TaS2, sheet, +1.6% biaxial strain in its plane by GGA-PBE (remark: without LO-TO splitting) -> highest optical phonon frequency at Γ 381 cm-1
Br2 Ca2 Cu1 O2, free-standing 2D crystal, biaxial in-plane strain ε = +1.6% by r2SCAN meta-GGA (remark: without LO-TO splitting) -> highest optical phonon frequency at Γ 569 cm-1
Al2 Lu1 O6 Sc1 (space group R3, No. 146) by MACE-MPA-0 (machine-learned potential) (remark: without LO-TO splitting) -> highest optical phonon frequency at Γ 673 cm-1
Al2 Cu1 (space group P-3m1, No. 164) by PET-OMAD-S (machine-learned potential) (remark: without LO-TO splitting) -> highest optical phonon frequency at Γ 327 cm-1
In2 Se1 Te1 (space group R3m, No. 160) by DFT-LDA (remark: without LO-TO splitting) -> highest optical phonon frequency at Γ 212 cm-1
zinc-blende HgS by GGA-PBEsol (remark: without LO-TO splitting) -> highest optical phonon frequency at Γ 171 cm-1; vs experiment: HgS (F-43m): highest zone-centre phonon = 177 cm⁻¹ (film, optical spectra)
B1 N1 (space group Fmm2, No. 42), 1 GPa by rev-vdW-DF2 (remark: without LO-TO splitting) -> highest optical phonon frequency at Γ 1347 cm-1; vs experiment: B1 N1 (hexagonal, AA' stacking, P63/mmc) at ambient pressure: highest zone-centre phonon = 1366 cm⁻¹ (Raman spectroscopy)
delafossite YCuO2 (space group R-3m, No. 166), +0.5% [0001] uniaxial strain by SevenNet-0 (machine-learned potential) (remark: without LO-TO splitting) -> highest optical phonon frequency at Γ 683 cm-1
C2 Nb1 Si1 (space group P-4m2, No. 115) by PET-OMat-S (machine-learned potential) (remark: without LO-TO splitting) -> highest optical phonon frequency at Γ 700 cm-1
CoAuSn8 (space group C222) by PET-OMat-S (machine-learned potential) (remark: without LO-TO splitting) -> highest optical phonon frequency at Γ 184 cm-1
Ta1 Te2 (space group R-3m, No. 166), +3% [11-20] uniaxial strain by PBE+D3(BJ) (remark: without LO-TO splitting) -> highest optical phonon frequency at Γ 217 cm-1
Mg2GeCuO4 (space group R3m) by SevenNet-l3i5 (machine-learned potential) (remark: without LO-TO splitting) -> highest optical phonon frequency at Γ 533 cm-1
PtAsF, sheet by PET-OMat-S (machine-learned potential) (remark: without LO-TO splitting) -> highest optical phonon frequency at Γ 316 cm-1
zinc-blende AlP (space group F-43m), +1.6% uniaxial strain along [110] by r2SCAN meta-GGA (remark: without LO-TO splitting) -> highest optical phonon frequency at Γ 438 cm-1; vs experiment: unstrained AlP (F-43m): zone-centre TO phonon = 54.6 meV, or 440 cm⁻¹ (300 K)
C, free-standing 2D crystal, uniaxial strain of +1% in the sheet plane, transverse to the shortest primitive vector, no Poisson relaxation by DFT-LDA (remark: doubtful: the k-mesh, or the interpolation on it, may be too coarse; without LO-TO splitting) -> highest optical phonon frequency at Γ 1588 cm-1
HfCrFe2 (space group P4/mmm), -2.4% uniaxial strain along [001] by PET-MAD-S 1.6 (machine-learned potential) (remark: without LO-TO splitting) -> highest optical phonon frequency at Γ 293 cm-1